LiFeVF6 in P42nm by PBE+U -> atomic volume 12 Å³ per atom
cubic ZrSrO3 in Pm-3m by DFT-PBE -> atomic volume 14 Å³ per atom; vs lab value: ZrSrO3 (Pnma): volume 13.79 Å³/atom (diffraction)
Nb in Im-3m by MACE-MPA-0 (machine-learned potential) -> atomic volume 18 Å³ per atom; vs lab value: volume 18.56 Å³/atom (diffraction)
MnFePtNi9 in P4mm, -1.6% biaxial strain in the (110) plane by DFT-PBEsol -> atomic volume 11 Å³ per atom
Ga7As6Sb in I-4m2, +1.6% biaxial strain in the (001) plane by PET-OMat-S (machine-learned potential) -> atomic volume 25 Å³ per atom
rhombohedral ordered AlP0.5As0.5 in R3m, ε_biax = +2% in the (0001) plane by GFN1-xTB (tight binding) -> atomic volume 22 Å³ per atom
cubic NbWMgKO6 in F-43m by DFT-r2SCAN -> atomic volume 12 Å³ per atom
Sn3GeO8 in C2/m by PET-OMat-S (machine-learned potential) -> atomic volume 12 Å³ per atom
cubic AgI in Fm-3m by DFT-r2SCAN -> atomic volume 29 Å³ per atom; vs lab value: AgI (P6mm): volume 34.45 Å³/atom (diffraction)
cubic CeTe in Fm-3m, ε_biax = +0.75% in the (001) plane by CHGNet 0.3.0 (machine-learned potential) -> atomic volume 33 Å³ per atom; vs lab value: unstrained CeTe (Fm-3m): volume 31.95 Å³/atom (diffraction)
triclinic TiMgS3 in P1 by DFT-r2SCAN -> atomic volume 20 Å³ per atom
rhombohedral Ga2InYO6 in R3 by DFT-PBEsol -> atomic volume 11 Å³ per atom
zinc-blende GaN in F-43m by DFT-PBE -> atomic volume 12 Å³ per atom; vs lab value: GaN (P63mc): volume 11.52 Å³/atom (diffraction)
monoclinic Ni3PtGe4 in P2_1/m by MACE-MPA-0 (machine-learned potential) -> atomic volume 15 Å³ per atom
tetragonal Mo3Nb3C4 in P4mm, ε_biax = -0.8% in the (001) plane by MACE-MPA-0 (machine-learned potential) -> atomic volume 12 Å³ per atom
W2Ni in Fm-3m by DFT-PBEsol -> atomic volume 16 Å³ per atom
monoclinic SnCuAg2 in P2_1/m by DFT-PBEsol -> atomic volume 17 Å³ per atom
ZB InP, ε_biax = +1% in the (001) plane by Vashishta (force field) -> atomic volume 25 Å³ per atom; vs lab value: unstrained InP (F-43m): volume 25.03 Å³/atom (diffraction)
hexagonal Li6CSe in P-6m2 by PET-MAD-S 1.6 (machine-learned potential) -> atomic volume 13 Å³ per atom
orthorhombic ordered In0.5Ga0.5Se in I222, uniaxial [010] strain of +0.5% by MACE-MPA-0 (machine-learned potential) -> atomic volume 27 Å³ per atom
rammelsbergite (NiAs2) in Pnnm, uniaxial [010] strain of +3.6% by DFT-r2SCAN -> atomic volume 17 Å³ per atom; vs lab value: unstrained NiAs2 (Pnnm): volume 16.29 Å³/atom (diffraction)
alpha-GeTe in R3m, -1% biaxial strain in the (0001) plane by DFT-PBE -> atomic volume 28 Å³ per atom; vs lab value: unstrained GeTe (Fm-3m): volume 26.81 Å³/atom (diffraction)
rhombohedral AlGaO3 in R-3, R-3 ordering, 62% unlike pairs by SevenNet-0 (machine-learned potential) -> atomic volume 9 Å³ per atom
rhombohedral Ga2CaP2 in R-3m by DFT-PBE -> atomic volume 21 Å³ per atom
orthorhombic AlIn2PSb2 in Imm2 by MACE-MPA-0 (machine-learned potential) -> atomic volume 30 Å³ per atom
monoclinic InCo2Sb in P2_1, external pressure of 4 GPa by DFT-PBE -> atomic volume 15 Å³ per atom
Ag in Im-3m by GFN1-xTB (tight binding) -> atomic volume 19 Å³ per atom; vs lab value: Ag (Fm-3m): volume 16.87 Å³/atom (diffraction)
orthorhombic Zn3SeTe2 in Imm2 by DFT-r2SCAN -> atomic volume 27 Å³ per atom
TiNiSi in F-43m by SevenNet-0+D3(BJ) (machine-learned potential) -> atomic volume 14 Å³ per atom; vs lab value: TiNiSi (Pnma): volume 13.19 Å³/atom (diffraction)
tetragonal GaAgLa2Sb4 in P-4m2 by LAK -> atomic volume 29 Å³ per atom
cubic SnAuLi2 in F-43m by DFT-r2SCAN -> atomic volume 17 Å³ per atom; vs lab value: volume 16.68 Å³/atom (diffraction)
cubic antiperovskite Na3OI, ε_biax = -1.2% in the (001) plane by DFT (LDA) -> atomic volume 19 Å³ per atom